Q: What does GLLB-SC give for cubic barium zirconate (No. 221) (+2.4% uniaxial strain along [111])?
A: The reciprocal of the direction-averaged inverse hole effective mass is 1.558 m_0.

Q: What does r2SCAN+D3(BJ) give for MoSTe (No. 160) (-2.4% biaxial strain in the (0001) plane)?
A: The length of lattice vector a is 3.271 Å, the c-axis lattice parameter is 19.95 Å, the theoretical density is 6.890 g cm⁻³, the mean nearest-neighbor separation is 2.503 Å, the smallest first-neighbour distance of molybdenum is 2.404 Å and the largest Mo–ligand distance in the first coordination shell is 2.699 Å.

Task: estimate the MACE-MPA-0 (machine-learned potential) result for platinum diphosphide (No. 205) (on the lattice of PtAs2).
Answer: G_VRH 83.37 GPa, VRH-averaged elastic modulus E 179.0 GPa, stiffness matrix element C11 192.0 GPa, stiffness matrix element C12 8.94 GPa, stiffness matrix element C44 78.34 GPa and ν (Hill average) 0.074

Task: estimate the PET-MAD-S 1.6 (machine-learned potential) result for CsCl-type AgY.
Answer: average volume per atom 24 Å³/atom
Experimentally, it has a volume of 23.70 Å³/atom (diffraction).

Task: estimate the DFT (PBE) result for Sr3ZrTi2O9 (No. 123) (+3% biaxial strain in the (001) plane).
Answer: average in-plane stress (tensile positive) 8.983 GPa

Task: estimate the PBE+D3(BJ) result for TaWMo2Se8 (Cm) (+2.25% uniaxial strain along [010]).
Answer: calculated electronic band gap 0.0 eV

Q: What does PET-OMat-S (machine-learned potential) give for CoNiSi4 (No. 166)?
A: The formation energy is -0.4 eV per atom.

Task: estimate the DFT (PBE) result for TaNbAsP (Imm2) (-1% biaxial strain in the (001) plane).
Answer: length of lattice vector a 3.357 Å, length of lattice vector b 3.381 Å, c-axis lattice parameter 11.73 Å, theoretical density 9.475 g cm⁻³, mean nearest-neighbor separation 2.554 Å and smallest first-neighbour distance of arsenic 2.603 Å

Q: What does DFT (LDA) give for Nb2MoReS8 (Pmm2)?
A: The density of electronic states g(E) within roughly 0.4 eV on either side of the Fermi level is 0.247 states/eV per atom.

Q: What does LDA (VWN) give for alpha-mercury sulfide (-2.25% biaxial strain in the (10-10) plane)?
A: The reciprocal of the direction-averaged inverse hole effective mass is 0.794 m_0.

Task: estimate the MACE-MPA-0 (machine-learned potential) result for β-tin nitride.
Answer: isotropic aggregate VS 2.528 km/s and θD^el 329.4 K

Task: estimate the PET-OMat-S (machine-learned potential) result for Al8C4S3O (No. 160).
Answer: average volume per atom 15 Å³/atom

Q: What does DFT (PBE) give for Ti4GeSi7 (No. 5)?
A: The density of electronic states g(E) within roughly 0.4 eV on either side of the Fermi level is 0.368 states/eV per atom.

Q: What does DFT (LDA) give for FeB-type manganese monoboride (No. 62)?
A: The magnetic moment is 0.9 μB per atom.
When it is measured, the saturation moment per atom is 0.96 μB (0 K).

Task: estimate the DFT (PBE) result for cesium platinide (No. 194).
Answer: average volume per atom 41 Å³/atom

Task: estimate the PET-OMat-S (machine-learned potential) result for Ti3V3C2N4 (No. 12).
Answer: G_VRH 146.5 GPa, VRH-averaged elastic modulus E 369.6 GPa, ν (Hill average) 0.261, longitudinal sound velocity vl (polycrystalline) 9.036 km/s, isotropic aggregate VS 5.136 km/s and θD^el 806.1 K

Task: estimate the SCAN result for CdAl2Te4 (Fd-3m).
Answer: average volume per atom 29 Å³/atom

Task: estimate the PET-OMAD-S (machine-learned potential) result for Zr3N (No. 167) (-1.5% biaxial strain in the (0001) plane) (remark: without LO-TO splitting).
Answer: highest phonon wavenumber at q = 0 (without LO–TO splitting) 534 cm-1

Task: estimate the DFT (PBEsol) result for rock-salt CrN (Fm-3m) (remark: not the ground state).
Answer: density of electronic states g(E) within roughly 0.2 eV on either side of the Fermi level 1.182 states/eV per atom, avg. Fermi velocity vF 2.459 10⁵ m/s, degree of spin polarisation around EF 57.41 % and largest single-site spin moment (m_max) 1.801 Bohr magnetons
In experiments on it, the ordered moment is 2.4 μB (for Cr, in the orthorhombic phase below the Néel point, by neutron diffraction).

Task: estimate the DFT (r2SCAN) result for TiVMoN3 (No. 156) (at 6 GPa).
Answer: density of electronic states g(E) within roughly 0.2 eV on either side of the Fermi level 0.484 states/eV per atom

Task: estimate the DFT (PBE) result for Fe4Co3Pt (P4/mmm).
Answer: formation energy -0.1 eV per atom

Task: estimate the DFT (PBEsol) result for a sheet of Bi4OSe5.
Answer: mean nearest-neighbor separation 2.699 Å, thickness excluding van der Waals radii 7.160 Å, length of lattice vector a 4.008 Å, length of lattice vector b 6.949 Å and mean bond length between the O site and its 3 nearest neighbours 2.322 Å

Q: What does PET-OMat-S (machine-learned potential) give for CrB-type strontium monosilicide?
A: The average volume per atom is 28 Å³/atom.
As measured, it has a volume of 27.64 Å³/atom (diffraction).

Q: What does DFT (PBE) give for an isolated sheet of tin disulfide (+2% uniaxial strain along a shortest lattice vector)?
A: The electron affinity is 5.4 eV.